## orthorhombic Sb1 Sc1 Se3 (Pnma, orthorhombic)
PET-OMat-S+D3(BJ) (machine-learned potential) results
volume per atom: 23.3 A^3/atom

## MgSnN2 (P3m1)
DFT (LDA) results
volume per atom: 13.7 A^3/atom

## orthorhombic Ba3 Hf1 O9 Zr2 (Cmmm, orthorhombic)
DFT-PBEsol results
conduction-band effective mass: 0.47 mₑ

## monoclinic Co1 Ni4 Si4 Zr3 (Pm, monoclinic)
DFT-PBE results
electronic DOS in a window of about ±0.4 eV centered on the Fermi energy: 0.683 states/eV per atom

## monoclinic Hg1 Se6 Zn5 (Pm, monoclinic), +2% biaxial strain in the (001) plane
DFT (LDA) results
harmonic average of the effective mass of holes over crystal directions: 0.174 mₑ
ΔE vs. the undeformed cell: 7.069 meV/atom
mean in-plane stress σ_∥ (positive = tensile): 2.432 GPa

## SnGe3Se3Te (Pm), +1.5% uniaxial strain along [010]
r2SCAN+rVV10 results
calculated smallest direct gap: 0.745 eV

## tetragonal Ba1 O2 Se1 Zr1 (P4/mmm, tetragonal)
HSE06@PBE results
calculated energy gap: 3.06 eV

## hexagonal Bi1 Cl3 (P6_3/m, hexagonal)
WC results
remark: doubtful: it relaxed to a cell whose proportions differ from the given one's by over 8%
volume per atom: 25.4 A^3/atom
experiment: Bi1 Cl3 (Pna21): volume 27.58 Å³/atom (diffraction)